Crystal; Symmetry; Functional; Remark; Result; measured
ErScWO6; P312, No. 149; r²SCAN; 4f levels left out; computed Eg (direct) 2.84 eV; -
TaSbO4; Cc, No. 9; HSE; -; "computed Eg (direct) 3.88 eV; computed band gap with SOC 3.77 eV"; "TaSbO4 (phase not stated): band gap = 3.7 eV (powder); TaSbO4 (Pna21): band gap = 3.7 eV (powder, diffuse reflectance)"
L-SbOF; Pnma; HSE; -; computed Eg (direct) 4.51 eV; -
Tl2(IO3)3; P-1, No. 2; r2SCAN+rVV10; -; computed Eg (direct) 2.28 eV; -